First-principles data

Within B3LYP, orthorhombic TiO₂ (titanium(IV) oxide) in C222₁ is found to have a computed widest gap near the Fermi level of 5.138 eV and a computed gap between filled and empty levels of 5.138 eV. As measured, TiO2 (TiO2(B)) has a band gap of 3.0 eV (n-type).
Within HSE06+D3(BJ)-ATM, rhombohedral GaIn₃As₄ (112̄0) in R3m (film 6.5 angstroms in thickness) is found to have an electron affinity of 4.28 eV.
Sr substituting for Lu in LuF3 in P-3m1 (1 in 9) was studied in optB88-vdW, where its computed widest gap near the Fermi level equals 7.059 eV and its computed gap between filled and empty levels equals 0.000 eV.
Within WC, tetragonal La₂CuAl₇ in P4mm is found to have a density of states within about 0.4 eV of the Fermi level of 0.396 states/eV per atom.
A (110) film of AuIn (ca. 8 Å thick, outermost gold exchanged for silver) was studied in PBEsol (remark: doubtful), where its density of states within about 0.2 eV of the Fermi level equals 0.342 states/eV per atom.
trigonal Mg₃SSe₂ (112̄0) in P3m1 (film 6.2 angstroms in thickness) was studied in r2SCAN, where its mean distance to the nearest neighbour equals 2.448 Å, its distance between the film's outermost nuclei equals 4.454 Å and its shortest distance between two atoms equals 2.356 Å.
Neutral Li_{As} in tetragonal LiMnAs in P4/nmm (24-site supercell, all Δμ = 0 relative to the elemental phases) was studied in r2SCAN (remark: doubtful: it includes the strain energy of another functional's geometry), where its formation energy equals 4.38 eV.
Within PW91, pyrochlore Bi2Sn2O7 in Fd-3m is found to have a computed band gap of 2.72 eV. In the lab, Bi2Sn2O7 (phase not stated) shows an optical gap of 2.75 eV (Tauc plot, hydrothermal powder, UV-vis diffuse reflectance).
Within PBE+D3(BJ), a sheet of rhombohedral As₂Se₃ (arsenic(III) selenide) in R3̄m (1L) is found to have a computed smallest direct gap of 1.107 eV. Experimentally, bulk As2Se3 (phase not stated) has a smallest direct gap of 2.0 eV (single crystal, 300 K, optical absorption).
Within PBEsol, neutral V_{Li} (4-fold site) in tetragonal NaLi₃H₈N₄ in I4̄ (32-atom host supercell) is found to have a mean outward shift of the defect site's first shell of neighbours of 0.116 Å and a largest shift of a host atom of 0.438 Å.
rhombohedral ScInN₂ (101̄0) in R3̄m (film 5.6 angstroms in thickness) was studied in PET-OMAD-S (machine-learned potential), where its surface energy equals 2.55 J/m2.
tetragonal MgZn₄O₅ (100) in I4̄ (film 10.8 angstroms in thickness) was studied in PBEsol, where its electron affinity equals 4.84 eV. When Zn0.8Mg0.2O (P63mc) is measured, the electron affinity is 3.7 eV (film, UPS and UV-vis Tauc gap).
Zn4Se3S in P-43m was studied in RPBE, where its volume equals 23.5 Å³/atom.
Within MACE-MPA-0 (machine-learned potential), HfWO4 in Cmmm (remark: doubtful: it relaxed to a cell whose proportions differ from the given one's by over 8%) is found to have a volume of 12.7 Å³/atom.
A sheet of orthorhombic WMoO₆ in Amm2 (2 monolayers) was studied in LDA (remark: doubtful), where its work function equals 8.28 eV.
Within GFN1-xTB (tight binding), trigonal B₃N₂P in P3m1 is found to have a density of states within about 0.4 eV of the Fermi level of 0.000 states/eV per atom, a shear modulus (Hill average) of 221.1 GPa, a Young's modulus (Hill average) of 519.6 GPa, an elastic constant C11 of 554.3 GPa, an elastic constant C12 of 89.72 GPa and an elastic constant C13 of 107.8 GPa.